{"compound": "Cu2ZnSiTe2Se2", "space_group": "P1", "method": "HSE06+D3", "theoretical energy gap [eV]": 1.89}
{"compound": "Ag₈In₈OTe₁₅", "space_group": "#5", "method": "HSEsol", "theoretical energy gap [eV]": 0.72}
{"compound": "orthorhombic bismuth chromite", "method": "DFT (r2SCAN)", "theoretical energy gap [eV]": 2.13, "observed": "BiCrO3 (monoclinic distorted perovskite, C2/c): band gap = 1.4 eV (powder, soft X-ray emission and absorption)"}
{"compound": "GeAs₄Se₇", "space_group": "#164", "method": "an optimally tuned hybrid with spin-orbit coupling", "theoretical energy gap [eV]": 0.45}
{"compound": "Ba4Bi2O", "space_group": "I4mm", "method": "r2SCAN+rVV10", "theoretical energy gap [eV]": 0.86}
{"compound": "Bi₄Ir₆O₁₉", "space_group": "#197", "method": "DFT (r2SCAN)", "theoretical energy gap [eV]": 0.00}
{"compound": "2H-cadmium iodide", "method": "r2SCAN+rVV10", "theoretical energy gap [eV]": 2.74, "observed": "band gap = 3.48 eV (an indirect gap, at 77 K, by optical absorption, on a single crystal)"}
{"compound": "Ca₄Fe₉O₁₇", "space_group": "#5", "method": "hybrid DFT (HSE06)", "theoretical energy gap [eV]": 0.44}
{"compound": "Mg₃Cu₃Ga₈", "space_group": "#71", "method": "DFT (r2SCAN)", "theoretical energy gap [eV]": 0.00}
{"compound": "HgAu₂GeTe₂Se₂", "space_group": "#5", "method": "HSE06+D3", "theoretical energy gap [eV]": 1.55}
{"compound": "AgZn₂O(BO₃)", "space_group": "#14", "method": "hybrid DFT (HSE06)", "theoretical energy gap [eV]": 2.66}
{"compound": "AlAsO3", "space_group": "Pnma", "method": "DFT (r2SCAN)", "theoretical energy gap [eV]": 4.08}
{"compound": "CdZn₃O₄", "space_group": "#31", "method": "DFT (r2SCAN)", "theoretical energy gap [eV]": 0.79, "observed": "CdZn3O4 (alloy, P63mc): band gap = 2.46 eV (film, near-band-edge luminescence)"}
{"compound": "SnNbO₄", "space_group": "#8", "method": "evGW0", "theoretical energy gap [eV]": 2.60}
{"compound": "SrBi₂O₆", "space_group": "#162", "method": "hybrid DFT (HSE06)", "theoretical energy gap [eV]": 2.76, "observed": "optical gap = 2.0 eV (diffuse reflectance)"}
{"compound": "Cs₃NbCl₈", "space_group": "#186", "method": "hybrid DFT (HSE06)", "theoretical energy gap [eV]": 1.91}